With DFT (PBEsol), we obtain for GeSi3O8 (C2) a volume of 15 Å³/atom.
In the lab, Ag (Fm-3m) shows a volume of 16.87 Å³/atom (diffraction). Calculations on Ag with r2SCAN meta-GGA yield a volume of 17 Å³/atom.
With DFT (PBEsol), we obtain for Al4GaB7N12 (P3m1) a calculated smallest direct gap of 2.737 eV.
With r2SCAN meta-GGA, we obtain for CdZn3S2Se2 (R3m) a formation energy of -0.9 eV/atom.
Calculations on SiGe (I-4m2) with r2SCAN meta-GGA yield a density of states within about 0.2 eV of the Fermi level of 0.339 states/eV per atom and a mean Fermi velocity of 13.87 10⁵ m/s.
Calculations on a 2D form of PbZnTe2 (-0.5% biaxial strain in its plane) with AM05 (remark: without LO-TO splitting) yield a highest zone-center phonon frequency of 208 cm-1.
With DFT (PBEsol), we obtain for Mo3CrCN3 (Pm) (at 1.5 GPa) a longest distance from Mo to its first shell of neighbours of 2.179 Å and a change in volume of -0.394 %.
As measured, CaIrO3 (Cmcm) has a saturation moment per atom of 0.008 μB (polycrystal, 5 K, SQUID magnetometry). With DFT (PBEsol), we obtain for post-perovskite CaIrO3 a net magnetic moment of 0.1 μB/atom.
With PET-OMat-S (machine-learned potential), we obtain for Mg3Se2Te (P3m1) (+1.5% biaxial strain in the (0001) plane) an energy relative to the unstrained cell of 2.691 meV/atom and a mean in-plane stress, positive in tension of 0.965 GPa.
Calculations on a 2D form of Ge4P2BrCl (+6% uniaxial strain in its plane, at right angles to a shortest lattice vector, other dimensions held) with r2SCAN meta-GGA (remark: doubtful) yield an ionization energy of 5.6 eV.
Calculations on HfSe2 (P6_3/mmc) with rev-vdW-DF2 (remark: doubtful) yield a density of states within about 0.2 eV of the Fermi level of 0.110 states/eV per atom.
With DFT (PBEsol), we obtain for RuCoPtNi (Pmm2) (on the lattice of FeCoPtNi) (remark: doubtful) a net magnetic moment of 0.3 μB/atom.
With r2SCAN meta-GGA, we obtain for ScPb2NbO6 (Pmm2) (+1.6% uniaxial strain along [010]) (remark: doubtful) a shortest distance from Nb to its first shell of neighbours of 1.816 Å.
With DFT (PBE), we obtain for CSi2O6 (C222) a volume of 12 Å³/atom.
With r2SCAN+rVV10, we obtain for ScGe2SbTe5 (P3m1) (remark: doubtful: it includes the strain energy of another functional's geometry) a formation energy of -0.4 eV/atom.
Calculations on Sn4S5Se3 (R3m) (-2.25% uniaxial strain along [1-100]) with DFT (PBEsol) yield an energy relative to the unstrained cell of 2.714 meV/atom and a uniaxial stress, positive in tension of -1.547 GPa.